NaCl-type CuCl by GGA-PBE => volume 17.1 Å³/atom; vs observed: CuCl (P63mc): volume 21.25 Å³/atom (diffraction)
hexagonal WReS4 (space group P-6m2) by DFT-LDA (remark: doubtful: it includes the strain energy of another functional's geometry) => formation energy -0.74 eV/atom
rhombohedral AgPNCl (space group R3m) by rev-vdW-DF2 => density of states within about 0.2 eV of the Fermi level 0.346 states/eV per atom, mean Fermi velocity 3.820 10⁵ m/s
Mo2S3Se (space group P-3m1), P-3m1 order with 5% unlike pairs by DFT-LDA => formation energy -1.01 eV/atom
rhombohedral MgNiO2 (space group R-3m) by PBEsol+U => largest spin moment on one atom 1.701 μB
tetragonal Mg2SnSiN4 (space group I-4), +0.75% axial strain in the [100] direction by PET-OMat-S+D3(BJ) (machine-learned potential) (remark: without LO-TO splitting) => highest zone-center phonon frequency 765 cm-1
cubic InBSeF4 (space group F-43m) by DFT-LDA => volume 12.6 Å³/atom
orthorhombic GaLuO3 (space group Imm2) by GGA-PBEsol => volume 11.0 Å³/atom
In2O3 (space group P-4m2) by r²SCAN (remark: doubtful) => density of states within about 0.2 eV of the Fermi level 0.084 states/eV per atom
rhombohedral InAlO3 (space group R3m), +1.6% [0001] uniaxial strain, lateral dimensions fixed by GGA-PBE => lowest optical phonon at the zone centre (negative if imaginary) 172.2 cm⁻¹
hexagonal Ba3NiV2O9 (space group P6_3/mmc) by PBE+U => largest spin moment on one atom 1.790 μB
orthorhombic SrAl2HfO6 (space group Imm2), (100) in-plane biaxial strain of +2% by GGA-PBE => energy relative to the unstrained cell 9.154 meV/atom, mean in-plane stress, positive in tension 6.973 GPa
HfZrNi6 (space group P-6m2), +1% uniaxial strain along [11-20] by GGA-PBE => volume 13.1 Å³/atom
orthorhombic Mo5Ag2 (space group Fmmm) by GGA-PBEsol => density of states within about 0.2 eV of the Fermi level 0.678 states/eV per atom
cubic perovskite PbHfO3, Pmmm initial structure by PET-MAD-S 1.6 (machine-learned potential) => volume 14.1 Å³/atom; vs observed: PbHfO3 (Pbam): volume 14.12 Å³/atom (diffraction)
cubic BaF2 (space group Fm-3m), +1.6% axial strain in the [111] direction by PBE+D3 => energy relative to the unstrained cell 0.976 meV/atom, uniaxial stress, positive in tension 0.984 GPa
cubic SrLaFeTiO6 (space group F-43m), +0.75% axial strain in the [111] direction by GGA-PBEsol => lattice constant a 7.647 Å, density 6.331 g/cm³, mean distance to the nearest neighbour 2.054 Å, shortest distance from Sr to its first shell of neighbours 2.695 Å, longest distance from Sr to its first shell of neighbours 2.715 Å, mean transverse strain -0.209 %
RuPd (space group Pm-3m) by GGA-PBE => formation energy 0.51 eV/atom
Ga4Al4P7Sb (space group Pm) by GGA-PBEsol => mean distance from the P site to its 4 nearest neighbours 2.379 Å
HgZnSe2 (space group R3m) by SevenNet-l3i5+D3(BJ) (machine-learned potential) => volume 26.0 Å³/atom
hexagonal AgInSn2 (space group P-6m2) by r²SCAN => lattice constant a 4.511 Å, lattice constant c 11.82 Å, density 7.335 g/cm³, mean distance to the nearest neighbour 2.887 Å, shortest distance from In to its first shell of neighbours 2.909 Å
hexagonal Y2GaAlO6 (space group P-6m2) by SevenNet-l3i5 (machine-learned potential) => elastic constant C44 110.3 GPa, Poisson's ratio (Hill average) 0.312, longitudinal speed of sound in a polycrystal 7.282 km/s, transverse speed of sound in a polycrystal 3.808 km/s, elastic Debye temperature 547.2 K
rhombohedral Sb3AsS3 (space group R3m), lattice parameters set to Tl3AsS3 values by revPBE => computed smallest direct gap 1.199 eV
hexagonal WSi2 (space group P6/mmm) by GGA-PBE (remark: doubtful: it includes the strain energy of another functional's geometry) => formation energy 0.31 eV/atom; vs observed: WSi2 (MoSi2-type, C11b, I4/mmm): formation enthalpy -92 kJ/mol, or -0.318 eV/atom (298 K)
trigonal WMoS3Se (space group P3m1), (0001) in-plane biaxial strain of +2%, no out-of-plane cell relaxation by PBE+D3(BJ) => hole mass (harmonic mean over directions) 0.669 m_e, energy relative to the unstrained cell 12.01 meV/atom, mean in-plane stress, positive in tension 5.151 GPa
orthorhombic NaLiO8Cl2 (space group Amm2), (100) in-plane biaxial strain of +2.4% by GGA-PBE => volume 14.2 Å³/atom
hexagonal NbSeS (space group P-6m2) by PBE+D3(BJ) => volume 19.9 Å³/atom
4H-SiC (space group P63mc), started as P63mc (form 1) by GGA-PBE => energy relative to the R3m structure -0.18 meV/atom
CrAsS4, sheet, strained +1.5% along both in-plane axes by GGA-PBEsol (remark: not the ground state) => work function 5.81 eV
rhombohedral In2NAs (space group R3m), (11-20) in-plane biaxial strain of -0.5% by SevenNet-l3i5 (machine-learned potential) => energy relative to the unstrained cell 0.360 meV/atom, mean in-plane stress, positive in tension -0.524 GPa
orthorhombic ZrWSi2 (space group Pmmm), under 9 GPa pressure by PET-OMat-S (machine-learned potential) => volume 15.4 Å³/atom
Sc2YN3 (space group P-3m1) by GGA-PBEsol (remark: without LO-TO splitting) => highest zone-center phonon frequency 614 cm-1